Task: estimate the PW91 result for WNb3 in P4/mmm, #123 (-0.8% biaxial strain in the (100) plane).
Answer: V/N 17.6 Å^3/atom

Task: estimate the EAM (force field) result for titanium in P6/mmm, #191 (+1.6% biaxial strain in the (11-20) plane) (remark: without LO-TO splitting).
Answer: highest-frequency Γ mode without LO–TO splitting 287 cm^-1

Q: What does DFT-LDA give for MgSnZn2O4 in Cm, #8 (+3% uniaxial strain along [001])?
A: The m_e* is 0.22 m_e.

Q: What does SevenNet-l3i5 (machine-learned potential) give for In2Ga3AlSb6 in P3m1, #156?
A: The elastic stiffness c44 is 13.24 GPa, the Poisson's ratio (Hill) is 0.296, the hardness (Vickers, empirical estimate) is 2.307 GPa, the longitudinal sound speed in the polycrystalline material is 3.202 km/s, the S-wave velocity of the polycrystalline material is 1.725 km/s and the elastic-constant Debye temperature T_D is 180.1 K.

Q: What does r2SCAN meta-GGA give for Cs2PbSnBr6 in Fm-3m (+1.6% uniaxial strain along [001], other dimensions held)?
A: The hole effective mass (harmonic mean over directions) is 0.127 m_e, the strain energy is 1.371 meV/atom and the tension-positive uniaxial stress is 0.726 GPa.

Q: What does DFT (PBE) give for 4H-silicon?
A: The V/N is 20.4 Å^3/atom.
When Si (Fd-3m) is measured, the volume is 20.02 Å³/atom (diffraction).

Task: estimate the DFT (PBE) result for NaCl-type neodymium monotelluride.
Answer: DOS within ~0.2 eV of E_F 2.529 states/eV per atom, mean Fermi speed 0.971 10⁵ m/s, spin polarization near the Fermi level 89.17 % and maximum atom-resolved spin moment 3.289 Bohr magnetons
As measured, it has an ordered moment of 1.1 μB (cubic, for Nd, 4.2 K).

Q: What does DFT-LDA give for cubic Ag2O in Pn-3m?
A: The V/N is 16.6 Å^3/atom.
As measured, it has a volume of 17.98 Å³/atom (diffraction).

Task: estimate the DFT (PBEsol) result for InGaBi2 in R3m, #160.
Answer: V/N 34.8 Å^3/atom

Task: estimate the HSE06@PBE result for AlYLu2O6 in R32, #155.
Answer: calculated smallest valence-to-conduction band gap at the same k-point 4.973 eV

Q: What does DFT (PBEsol) give for Ga2AlSb3 in Cm, #8 (Imm2 order)?
A: The calculated E_g is 0.50 eV.

Task: estimate the DFT (PBEsol) result for KAgO in F-43m.
Answer: V/N 17.8 Å^3/atom
In the lab, KAgO (I-4m2) shows a volume of 22.20 Å³/atom (diffraction).

Task: estimate the SevenNet-l3i5 (machine-learned potential) result for CoNi4Si10 in I4/mmm, #139 (-3% uniaxial strain along [100]).
Answer: strain energy 2.478 meV/atom and tension-positive uniaxial stress -1.908 GPa

Task: estimate the DFT (PBEsol) result for K4HI3 in P4/mmm, #123.
Answer: mass per unit volume 2.808 g/cm3, mean nearest-neighbour distance 3.224 Å, cell length a 4.859 Å, unit-cell parameter c 13.48 Å and average distance from the I site to its 6 nearest neighbors 3.461 Å

Task: estimate the r2SCAN meta-GGA result for Sc4GaN5 in Immm, #71 (on the lattice of Sc4InN5).
Answer: mean nearest-neighbour distance 2.245 Å and average distance from the Ga site to its 6 nearest neighbors 2.239 Å

Task: estimate the SevenNet-0 (machine-learned potential) result for Ag5FBr4 in I4/mmm.
Answer: V/N 24.8 Å^3/atom

Task: estimate the SevenNet-l3i5 (machine-learned potential) result for CoAuNi2Si4 in Pm.
Answer: V/N 13.3 Å^3/atom

Q: What does GW (G0W0@PBE) give for GaB2PAs2 in P3m1, #156?
A: The calculated E_g is 1.27 eV.

Task: estimate the DFT (PBE) result for Zr2Ge2PBr in P4mm, #99 (on the lattice of Zr2Ge2PCl).
Answer: mean nearest-neighbour distance 2.716 Å and average distance from the Br site to its 5 nearest neighbors 2.790 Å

Task: estimate the DFT (PBEsol) result for Nb8Ni2AlSi in P422 (on the lattice of Nb8Ni2SnSi).
Answer: calculated E_g 0.00 eV

Task: estimate the DFT (PBEsol) result for LuSiGeNbO8 in I-4m2, #119.
Answer: m_e* 2.26 m_e

Task: estimate the DFT (PBEsol) result for NiSi2 in Fm-3m (+1.2% uniaxial strain along [001]).
Answer: mass per unit volume 4.864 g/cm3, mean nearest-neighbour distance 2.335 Å, shortest Si nearest-neighbour distance 2.335 Å, distance from Si to its farthest first-shell neighbor 2.335 Å and ⟨ε_⊥⟩ -0.499 %
Measurements on unstrained NiSi2 (C1, Fm-3m) find a density of 4.859 g/cm³ (X-ray).

Task: estimate the LAK result for delta-TaN in Fm-3m.
Answer: V/N 10.9 Å^3/atom
In the lab, TaN (P6/mmm) shows a volume of 11.31 Å³/atom (diffraction).

Task: estimate the PBE0@PBE result for Ga2PAs in P-4m2, #115.
Answer: calculated E_g 2.29 eV
In experiments on Ga2PAs (alloy, F-43m), the band gap is 2.0 eV (300 K).

Q: What does SCAN give for B2NP in R3m, #160 (remark: doubtful: it includes the strain energy of another functional's geometry)?
A: The ΔE_f is -0.37 eV per atom.

Task: estimate the HSE06@PBE result for a sheet of GaTe.
Answer: calculated E_g 2.02 eV

Q: What does PET-MAD-S 1.6 (machine-learned potential) give for NaAgF2 in P4/mmm, #123?
A: The bulk modulus K is 60 GPa.

Q: What does GFN1-xTB (tight binding) give for PbSi5C6 in P3m1, #156?
A: The elastic stiffness c13 is 77.83 GPa, the elastic stiffness c33 is 400.8 GPa and the elastic stiffness c44 is 96.31 GPa.

Q: What does PW91 give for fluorite-type cobalt disilicide in Fm-3m, #225?
A: The DOS within ~0.2 eV of E_F is 0.357 states/eV per atom and the mean Fermi speed is 7.300 10⁵ m/s.

Q: What does DFT (PBEsol) give for MgZn3S4 in P3m1, #156 (+1.5% biaxial strain in the (0001) plane)?
A: The V/N is 20.4 Å^3/atom.

Q: What does DFT (PBEsol) give for NbMo3N4 in P-6m2, #187 (+1% biaxial strain in the (10-10) plane)?
A: The V/N is 10.2 Å^3/atom.

Task: estimate the HSE06@PBE result for monoclinic lithium metaborate.
Answer: calculated E_g 7.45 eV
Experimentally, it has an optical gap of 7.56 eV (vacuum-UV transmission cutoff).